compound  space group  experiment  functional  cell volume per atom [Å³/atom]
Hf2Ni9Ga  P4/mmm  -  DFT (r2SCAN)  12.1
Co2Na2B12O21  No. 15  volume = 9.98 Å³/atom (295 K, diffraction)  r2SCAN+U  10.0
V2U5K6O23  No. 14  volume = 16.65 Å³/atom (diffraction)  DFT (r2SCAN)  16.9
Co2CaAsN  No. 63  -  DFT (r2SCAN)  13.6
RuFe8S8  No. 225  -  DFT (r2SCAN)  16.2
PuCoTlS3  No. 11  -  DFT (r2SCAN)  25.4
C8H7IO3  No. 2  -  r2SCAN+rVV10  11.1
Zr2Zn3  Cmcm  -  DFT (r2SCAN)  17.8
SbCl2F5  No. 2  -  r2SCAN+rVV10  19.5
IrCaGe2  No. 63  -  DFT (r2SCAN)  20.0
Bi2Pb3O8  No. 12  -  DFT (r2SCAN)  17.1
Mg2VO7P  No. 8  -  DFT (r2SCAN)  11.3